DFT results

Formula & Symmetry & System & Theory & Remark & Result & expt. \\
\hline
SbNSe & P21/c & - & sX-LDA & doubtful: the cell isn't fully relaxed & theoretical band gap 1.4 eV & - \\
AuCuIn$_{4}$ & P4/mmm & - & PBEsol & - & cell volume per atom 22 A^3/atom & - \\
Lu$_{2}$AuCuGe$_{2}$ & P3m1 & - & r2SCAN & doubtful & basal-plane ρ$_{e}$-ph at 300 K 38.89 micro-ohm cm; phonon resistivity ρ$_{ph}$ parallel to c at T = 300 K 120.8 micro-ohm cm; electron-phonon coupling parameter 0.108; electron mean free path at 300 K 24.04 nm & - \\
MgIn2GeN4 & I-42m & -0.5% biaxial strain in the (100) plane & PBEsol & without LO-TO splitting & maximum zone-center phonon frequency (no LO-TO splitting) 681 cm-1 & - \\
CsKZrF6 & P312 & - & r2SCAN & - & cell volume per atom 23 A^3/atom & - \\
scandium dioxide & C2/m & +1.5% uniaxial strain along [100] & r2SCAN & - & cell volume per atom 11 A^3/atom & - \\
CsB$_{2}$NbO$_{6}$ & R$\bar{3}$m & - & N12 & - & frequency of the lowest Γ-point optical mode (negative values denote imaginary frequencies) 67.61 cm-1; ε$_{∞}$ (isotropic average) 3.485; polarization-averaged long-wavelength refractive index 1.867; birefringence (n$_{e}$ − n$_{o}$) -0.316 & - \\
YZrTaO$_{6}$ & P4$_{2}$nm & - & SevenNet-l3i5 (machine-learned potential) & - & frequency of the lowest Γ-point optical mode (negative values denote imaginary frequencies) 68.25 cm-1 & - \\
cesium hexafluoroaurate & R$\bar{3}$m & -0.5% biaxial strain in the (0001) plane & HSE06 & - & cell volume per atom 20 A^3/atom & - \\
K6Ag2IBr3 & C2 & - & HSE06 & without LO-TO splitting & maximum zone-center phonon frequency (no LO-TO splitting) 126 cm-1 & - \\
magnesium metasilicate post-perovskite & - & - & HSE06 & - & theoretical band gap 7.0 eV & MgSiO3 (enstatite, Pbca): band gap = 8.8 eV (300 K, normal-incidence specular reflectance) \\
Lu$_{2}$Ir$_{3}$Ga & R$\bar{3}$m & - & r2SCAN & - & basal-plane ρ$_{e}$-ph at 300 K 53.87 micro-ohm cm; phonon resistivity ρ$_{ph}$ parallel to c at T = 300 K 19.14 micro-ohm cm; electron-phonon coupling parameter 0.502; electron mean free path at 300 K 4.471 nm & - \\
MgLa$_{2}$TiO$_{6}$ & C2/m & +1.2% uniaxial strain along [001] & PBEsol & - & cell volume per atom 12 A^3/atom & unstrained MgLa2TiO6 (P21/c): volume = 12.10 Å³/atom (diffraction) \\
Ga$_{2}$Al$_{2}$P$_{3}$Sb & R3m & +6.75% shear strain between [0001] and [1-100] & HSE06 & - & frequency of the lowest Γ-point optical mode (negative values denote imaginary frequencies) 50.49 cm-1 & - \\
ZnCd5S2Te4 & P3m1 & - & r2SCAN & - & directional harmonic mean hole mass ⟨1/m$_{h}$*⟩⁻¹ 0.302 m0 & - \\
Ru2HfGe2 & I4/mmm & - & PBEsol & - & mean density of states in a window of roughly ±0.2 eV centred on E$_{F}$ 0.374 states/eV per atom; arithmetic mean of the Voigt and Reuss shear moduli 55.02 GPa; Young's modulus (Voigt–Reuss–Hill average) 150.5 GPa; C$_{11}$ 247.7 GPa; C$_{12}$ 162.9 GPa; C$_{13}$ 146.3 GPa & - \\